Simulation summary

| compound | space group | system | method | remark | result | experimental value |
|---|---|---|---|---|---|---|
| alpha-cristobalite SiO2 | P41212 | +1% uniaxial strain along [001] | non-SCC DFTB (tight binding) | - | mean atomic volume 13.7 A^3/atom | unstrained SiO2 (P41212): volume 14.27 Å³/atom (diffraction) |
| TiSn₂Te₆ | #164 | - | HSE06+D3(BJ) | - | mean atomic volume 28.3 A^3/atom | - |
| SnInAg₂Sb₂ | #160 | ε_[0001] = -2.25%, uniaxial | DFT-HSE06 | - | mean atomic volume 25.7 A^3/atom | - |
| D022 NbPd3 | I4/mmm | - | rev-vdW-DF2 | - | density of states N(E) averaged over approximately E_F ± 0.2 eV 0.494 states/eV per atom; ⟨v_F⟩ 4.466 10⁵ m/s | - |
| Pd3Se2 | R32 | - | DFT-HSE06 | without LO-TO splitting | maximum zone-center phonon frequency (no LO-TO splitting) 220 cm-1 | - |
| Ti4NiPd | P4/mmm | - | PET-OMat-S (machine-learned potential) | without LO-TO splitting | maximum zone-center phonon frequency (no LO-TO splitting) 305 cm-1 | - |
| SiGe | #69 | 2 GPa | GFN1-xTB (tight binding) | without LO-TO splitting | maximum zone-center phonon frequency (no LO-TO splitting) 466 cm-1 | Si0.5Ge0.5 (diamond-type random alloy, Fd-3m): highest zone-centre phonon 490 cm⁻¹ (film, 300 K, Raman scattering) |
| AlCr₆Ge | #200 | constrained to the Mo₆AlGe lattice | r²SCAN+rVV10 | - | density of states N(E) averaged over approximately E_F ± 0.2 eV 0.808 states/eV per atom | - |
| GaTe | #166 | constrained to the GaSe lattice | rev-vdW-DF2 | - | density of states N(E) averaged over approximately E_F ± 0.2 eV 0.058 states/eV per atom | - |
| AgZnZr | #129 | - | DFT-PBEsol | - | incompressibility 110 GPa | - |
| SrRbCO₃F | #187 | (101̄0) biaxial strain, ε = +2% | DFT-HSE06 | - | calculated E_gap 5.85 eV | - |
| BaInP | P3m1 | - | BLYP+D3 | without LO-TO splitting | maximum zone-center phonon frequency (no LO-TO splitting) 207 cm-1 | - |
| RbLiSO4 | F-43m | on the lattice of CsLiSO4 | DFT-HSE06 | - | calculated E_gap 6.62 eV | - |
| ZnSiS₃ | #148 | - | evGW0@r²SCAN | - | calculated minimum direct band gap 3.188 eV | - |
| PbSi4C | Imm2 | - | DFT-HSE06 | - | density of states N(E) averaged over approximately E_F ± 0.2 eV 0.253 states/eV per atom | - |
| FeTi₄ | #87 | - | DFT-HSE06 | - | lowest optical-branch frequency at the BZ center (negative for an imaginary mode) -67.11 cm-1 | - |